{"formula": "L12 HfPt3", "xc": "r2SCAN meta-GGA", "volume [Å³/atom]": 16.1, "experiment": "HfPt3 (P63/mmc): volume = 15.83 Å³/atom (diffraction)"}
{"formula": "Mn2OCl4", "sg": "P-1, No. 2", "xc": "r2SCAN meta-GGA", "density [g/cm³]": 2.97, "energy above competing phases [meV/atom]": 88, "cohesive energy [eV/atom]": 3.53}
{"formula": "rock-salt AgF", "xc": "GGA-PBE", "density [g/cm³]": 6.64, "energy above competing phases [meV/atom]": -8, "cohesive energy [eV/atom]": 2.77, "states at Fermi level [per eV per atom]": 0.17, "experiment": "density = 7.076 g/cm³ (293 K), cohesive energy = 136 kcal/mol (six-coordinate structure)"}
{"formula": "Rb2Sr2NF3", "sg": "R-3m, No. 166", "xc": "r2SCAN+rVV10", "density [g/cm³]": 4.34, "energy above competing phases [meV/atom]": 24, "cohesive energy [eV/atom]": 4.14}
{"formula": "HfO(OH)Cl", "sg": "P3m1", "xc": "r2SCAN meta-GGA", "formation energy [eV/atom]": -2.42}
{"formula": "KRuO3", "sg": "R-3, No. 148", "xc": "r2SCAN+rVV10", "largest atomic moment [μB]": 1.58, "magnetisation [T]": 0.49}
{"formula": "Sr5Mn2O9", "sg": "Cm, No. 8", "xc": "r2SCAN+U", "density [g/cm³]": 5.14}
{"formula": "beta′-LiNiPO4", "xc": "r2SCAN+U", "largest atomic moment [μB]": 1.73, "magnetisation [T]": 0.00, "lead of parallel spins over the best other order [meV per magnetic atom]": -7, "experiment": "LiNiPO4 (olivine, Pnma): ordered moment = 2.2 μB (for Ni)"}
{"formula": "NaAg3Bi2O6", "sg": "C2/c, No. 15", "xc": "DD-r2SCANH with spin-orbit coupling", "calculated band gap [eV]": 2.24}
{"formula": "Tl4WO5", "sg": "Cc, No. 9", "xc": "r2SCAN meta-GGA", "volume [Å³/atom]": 24.3}
{"formula": "Mn3In2O8", "sg": "C2, No. 5", "xc": "GGA-PBE", "density [g/cm³]": 5.75, "energy above competing phases [meV/atom]": 27, "cohesive energy [eV/atom]": 4.78}
{"formula": "LiMn2F6", "sg": "C2/c, No. 15", "xc": "GGA-PBE", "volume [Å³/atom]": 11.8}
{"formula": "K2MgSiSe4", "sg": "I-42m, No. 121", "xc": "G0W0 from r2SCAN, before the exciton", "calculated band gap by G0W0, before the exciton [eV]": 4.52}
{"formula": "Na4FeO5", "sg": "P-1, No. 2", "xc": "r2SCAN+U", "formation energy [eV/atom]": -1.43}
{"formula": "SbO2F", "sg": "Cmc2_1, No. 36", "xc": "r2SCAN+rVV10", "formation energy [eV/atom]": -1.76}
{"formula": "CsMg4Bi3", "sg": "P4/mmm", "xc": "HSEsol", "calculated band gap [eV]": 1.06}
{"formula": "CoF3", "sg": "C2/c, No. 15", "case": "element: Co", "xc": "r2SCAN+U+V", "mean U by linear response in r2SCAN [eV]": 5.69, "mean V to the ligands by linear response in r2SCAN [eV]": 1.26}
{"formula": "V2P", "sg": "Pnma, No. 62", "xc": "r2SCAN meta-GGA", "density [g/cm³]": 5.86, "energy above competing phases [meV/atom]": -9, "cohesive energy [eV/atom]": 5.11, "states at Fermi level [per eV per atom]": 0.64}
{"formula": "InVF3", "sg": "Pm-3m, No. 221", "xc": "r2SCAN+U", "volume [Å³/atom]": 14.7}
{"formula": "Pt5Ga3", "sg": "Cmmm", "xc": "GGA-PBE", "shear modulus [GPa]": 45.3, "Young's modulus [GPa]": 126}
{"formula": "Rb2MnPdF6", "sg": "P4/mmm", "xc": "r2SCAN+U", "formation energy [eV/atom]": -2.60}
{"formula": "KBaRuO4", "sg": "P4/nmm", "case": "double counting: following, kelvin: 600", "xc": "PBEsol+DMFT at 600 K, paramagnetic", "gap of the paramagnet by DMFT [eV]": 0.0, "paramagnet's largest lasting local moment along one axis by DMFT [μB]": 2.0, "largest instantaneous local moment along one axis by DMFT [μB]": 2.43}
{"formula": "Sr2Mn2CuSb4", "sg": "P4mm", "xc": "r2SCAN meta-GGA", "volume [Å³/atom]": 25.9}
{"formula": "W2Co3Be", "sg": "Cmcm, No. 63", "xc": "r2SCAN meta-GGA", "volume [Å³/atom]": 11.8}
{"formula": "WBrCl2", "sg": "Cmcm, No. 63", "xc": "r2SCAN+U+rVV10", "volume [Å³/atom]": 26.8}
{"formula": "Li2Al2SeSCl4", "sg": "Cc, No. 9", "xc": "r2SCAN+rVV10", "magnetic moment [μB/atom]": 0.00}
{"formula": "K2B6H6", "sg": "Fm-3m, No. 225", "xc": "r2SCAN meta-GGA", "electronic permittivity by r2SCAN": 2.76}
{"formula": "NpMgGe", "sg": "P4/nmm, No. 129", "xc": "GGA-PBE", "magnetic moment [μB/atom]": 1.65}
{"formula": "BaTiO3", "sg": "Amm2, No. 38", "xc": "r2SCAN meta-GGA", "volume [Å³/atom]": 13.0, "experiment": "volume = 12.87 Å³/atom (diffraction)"}
{"formula": "KMgH3", "sg": "Pm-3m", "xc": "r2SCAN meta-GGA", "electronic permittivity by r2SCAN": 3.29}
{"formula": "Zr3Ge2Sb4", "sg": "P4/nmm, No. 129", "case": "without spin polarization", "xc": "r2SCAN meta-GGA", "density [g/cm³]": 7.47, "cohesive energy [eV/atom]": 4.48, "states at Fermi level [per eV per atom]": 0.35}
{"formula": "BAsS4", "sg": "I-4", "xc": "r2SCAN meta-GGA", "shear modulus [GPa]": 25, "Young's modulus [GPa]": 60}